First-principles data

## trigonal scandium yttrium lutetium oxide (ScY2LuO6) (P3m1, #156)
PBEsol results
single-crystal elastic constant C13: 106.0 GPa
single-crystal elastic constant C33: 186.2 GPa
single-crystal elastic constant C44: 85.37 GPa
VRH Poisson's ratio: 0.397
aggregate compressional wave velocity V_P: 5.553 km/s
transverse elastic wave velocity in the polycrystal: 2.299 km/s

## cubic Ca6GeO8 (Fm-3m, #225)
HSE06 results
calculated E_g (direct): 4.367 eV

## orthorhombic HfSnGe2O8 (Pmmm, #47)
PBEsol results
transverse elastic wave velocity in the polycrystal: 3.891 km/s
θ_D from elastic constants: 582.7 K

## B2NP (I-42d), at 3 GPa
PET-MAD-S 1.6 (machine-learned potential) results
average κ_L at 300 K: 192.0 W/mK
lattice thermal conductivity perpendicular to the c axis at 300 K: 200.8 W/mK
κ_L,c(300 K): 174.5 W/mK
mean κ_lat of the monoisotopic crystal at T = 300 K: 205.6 W/mK

## beta-ZnMoO4, -1.5% uniaxial strain along [001]
LC-ωPBE results
remark: without LO-TO splitting
highest Γ-point phonon frequency: 967 1/cm
measured: unstrained ZnMoO4 (P2/c): highest zone-centre phonon 878 cm⁻¹ (powder, FT-Raman)

## tetragonal Ca4BiTe2I (I4/mmm, #139)
TPSSh results
mean atomic volume: 33.6 A^3/atom

## orthorhombic Ni5Ag3 intermetallic (Cmmm, #65)
AM05 results
net magnetization: 0.26 μB per atom

## monoclinic lithium lead bromide (LiPbBr3) (P21/m, #11)
optB88-vdW results
E_form: -1.46 eV per atom

## cubic CaLaAuCu intermetallic (F-43m, #216)
vdW-DF-C09 results
near-Fermi-level density of states (DOS, window half-width ≈ 0.2 eV): 0.657 states/eV per atom
mean carrier speed at the Fermi energy: 4.632 10⁵ m/s

## YLaAl2O6 (R-3)
PBEsol results
θ_D from elastic constants: 532.4 K

## rhombohedral yttrium carbide (Y3C) (R-3m, #166)
PBEsol results
near-Fermi-level density of states (DOS, window half-width ≈ 0.2 eV): 1.073 states/eV per atom
mean carrier speed at the Fermi energy: 1.930 10⁵ m/s
unscreened plasma energy averaged over polarisation directions: 2.492 eV
intraband plasma energy for polarisation parallel to the basal plane: 2.418 eV
free-carrier plasma energy in the c direction: 2.634 eV
product of resistivity and electron mean free path, averaged over directions: 18.58 10⁻¹⁶ Ω m²

## MnCo2Sn3 (Cmmm)
HSEsol results
remark: doubtful: it relaxed to a cell whose proportions differ from the given one's by over 8%
lowest zone-center optical phonon frequency (negative if imaginary): 72.98 1/cm

## tetragonal manganese beryllium zinc oxide (MnBeZn2O4) (I-42m, #121), -2.4% uniaxial strain along [110], other dimensions held
PET-OMat-S (machine-learned potential) results
E_strained − E_unstrained: 4.399 meV atom⁻¹
axial stress under uniaxial loading (tensile positive): -5.396 GPa

## GaN4 (P-1)
PBEsol results
remark: doubtful: a reported test of magnetic order or of stability may not show what is said of it
maximum zone-centre phonon frequency ω_max of the modelled cell: 1821 1/cm

## rhombohedral Al5P3BiSb (R3m, #160)
HISS results
mean atomic volume: 23.9 A^3/atom

## orthorhombic NbCu5 intermetallic (Cmmm, #65)
PBEsol results
remark: without LO-TO splitting
highest Γ-point phonon frequency: 255 1/cm